Computed values

Compound, Space group, Case, Theory, Remark, Result, measured
Hf2MoTiS8, -, sheet, DFT (PBE), -, magnetic moment per atom 0.0 μB/atom, -
tetragonal Ga3 P2 Sb1, I-4m2, -3% isotropic strain within the (110) plane, HSE06@PBE, -, theoretical electronic band gap 1.1 eV, "Ga3 P2 Sb1 (alloy, F-43m): band gap 1.65 eV (film)"
tetragonal tin difluoride (SnF2), P41212, -1.6% [100] uniaxial strain, WC, doubtful: it includes the strain energy of another functional's geometry, strain energy E_s -0.754 meV atom⁻¹, -
triclinic Ge1 K1 Li3 O4, P-1, -1.5% isotropic strain within the (001) plane, DFT (PBEsol), -, lattice constant a 5.398 Å; b lattice parameter 5.894 Å; cell length c 6.776 Å; mass density 3.312 g cm⁻³; average distance from each atom to its closest neighbor 1.918 Å; minimum distance from Ge to its nearest neighbors 1.766 Å, -